First-principles data

formula & symmetry & system & functional & remark & highest-frequency Γ mode without LO–TO splitting [cm^-1] & experiment \\
\hline
In$_2$SbS & P4/mmm, tetragonal & - & HISS & doubtful: the k-mesh, or the interpolation on it, may be too coarse; without LO-TO splitting & 177 & - \\
HCdOF & Pnma & - & DFT-PBEsol & without LO-TO splitting & 3389 & - \\
Ti$_2$ZrSSe$_5$ & P3m1, trigonal & - & rVV10 & without LO-TO splitting & 322 & - \\
intermetallic HfNb$_4$ & C2/m, monoclinic & - & MACE-MPA-0 (machine-learned potential) & without LO-TO splitting & 169 & - \\
intermetallic YCuAu$_4$ & R3m, rhombohedral & - & DFT-PBEsol & without LO-TO splitting & 260 & - \\
β-Sn & I4$_1$/amd, tetragonal & +1.5% uniaxial strain along [100] & DFT-PBEsol & without LO-TO splitting & 134 & unstrained Sn (beta-Sn, body-centred tetragonal, I41/amd): highest zone-centre phonon = 125.1 cm⁻¹ (300 K, Raman scattering) \\
intermetallic V$_3$Cu$_2$ & I4/mmm, tetragonal & - & DFT-PBEsol & without LO-TO splitting & 318 & - \\
iron zinc germanide Fe$_6$ZnGe & P4/mmm, tetragonal & -1.6% biaxial strain in the (001) plane & DFT-PBEsol & without LO-TO splitting & 309 & - \\
KHI$_2$ & I4/mcm, tetragonal & - & DFT-PBEsol & without LO-TO splitting & 896 & - \\
KH$_4$WNS$_4$ & I-4, tetragonal & - & rVV10 & without LO-TO splitting & 3097 & - \\
barium silver carbide BaAgC$_2$ & P4/mmm, tetragonal & - & SevenNet-l3i5 (machine-learned potential) & without LO-TO splitting & 562 & - \\
cesium indium sulfide CsInS$_2$ & I4/mcm, tetragonal & - & PET-OMAD-S (machine-learned potential) & without LO-TO splitting & 329 & - \\
yttrium niobium oxide YNbO$_4$ & Cmcm, orthorhombic & - & MACE-MPA-0 (machine-learned potential) & without LO-TO splitting & 845 & YNbO4 (M fergusonite (monoclinic), C2/c): highest zone-centre phonon = 815 cm⁻¹ (powder, Raman-active modes only, Raman spectroscopy) \\
rhombohedral RhAg$_2$CsCl$_6$ & R$\bar{3}$ & - & DFT-PBEsol & without LO-TO splitting & 323 & - \\
ordered In$_{0.25}$Ga$_{0.75}$As & P-43m, cubic & - & SG4 & without LO-TO splitting & 252 & - \\
magnesium beryllium zinc oxide MgBeZn$_2$O$_4$ & P3m1, trigonal & - & DFT-r2SCAN & without LO-TO splitting & 936 & - \\